DFT results

ordered Sn0.5Si0.5C (Pmm2, no. 25) by LDA (remark: doubtful: the k-mesh, or the interpolation on it, may be too coarse) → DOS within ~0.2 eV of E_F 0.338 states/eV per atom
ordered CsI0.5Br0.5 (Fm-3m, no. 225) by SevenNet-l3i5 (machine-learned potential) → Hill shear modulus 3.27 GPa, VRH-averaged elastic modulus E 8.88 GPa, C11 19.31 GPa, C12 5.83 GPa, C44 1.93 GPa, Poisson's ratio (Hill) 0.357
ordered Ba0.5Sr0.5HfO3 (P4/mmm, no. 123), +1.6% biaxial strain in the (001) plane by MACE-MPA-0 (machine-learned potential) → strain energy per atom 7.874 meV atom⁻¹, half-trace of the in-plane stress tensor (compression negative) 5.247 GPa
cubic calcium titanium trioxide (Pm-3m, no. 221), -1% biaxial strain in the (001) plane by PBE → strain energy per atom 2.977 meV atom⁻¹, half-trace of the in-plane stress tensor (compression negative) -3.972 GPa
hexagonal GST225, -0.8% biaxial strain in the (0001) plane by LDA → strain energy per atom 1.045 meV atom⁻¹, half-trace of the in-plane stress tensor (compression negative) -0.729 GPa
CsLiH4SO5 (Cm) by PBEsol+D3(BJ) (remark: doubtful: it includes the strain energy of another functional's geometry) → ΔH_f -1.57 eV per atom
NaWO3 (Pm-3m, no. 221) by r2SCAN → a-axis lattice constant 3.877 angstrom, crystal density 7.263 g/cm3, average distance from each atom to its closest neighbor 2.099 angstrom [experimental value: a = 3.862 Å (perovskite, cubic or pseudocubic perovskite cell)]
Co5NiGe3Si3 (Imm2, no. 44) by LDA → DOS within ~0.4 eV of E_F 0.781 states/eV per atom, degree of spin polarisation around E_F -12.23 %, highest spin moment of any atom 0.342 μB
rocksalt scandium(III) nitride, +1% uniaxial strain along [001] by MACE-MPA-0+D3(BJ) (machine-learned potential) → volume 11.3 A^3/atom [experimental value: unstrained ScN (Fm-3m): volume 10.94 Å³/atom (diffraction)]
Cs2NaAlCl6 (Fm-3m), -3% biaxial strain in the (001) plane by PBEsol → electron band mass 0.44 m_e
NbSSe, two-dimensional crystal, +1% biaxial strain in its plane by LDA → DOS within ~0.2 eV of E_F 0.920 states/eV per atom
cubic perovskite caesium cadmium fluoride (Pm-3m, no. 221), +1% uniaxial strain along [110] by RPBE → computed minimum vertical band gap 4.672 eV
alpha-elemental iron, -2% biaxial strain in the (001) plane by PET-OMat-S (machine-learned potential) → strain energy per atom 6.144 meV atom⁻¹, half-trace of the in-plane stress tensor (compression negative) -4.371 GPa
AlSiGeTaO8 (I-4m2, no. 119), +1% biaxial strain in the (001) plane, other dimensions held by GLLB-SC → electron band mass 1.29 m_e
Y4GaN5 (R-3m, no. 166) by MACE-MPA-0 (machine-learned potential) → bulk elastic modulus 155 GPa
CoAg (P2/m), on the lattice of CoCu by PBEsol → magnetic moment 0.70 μB/atom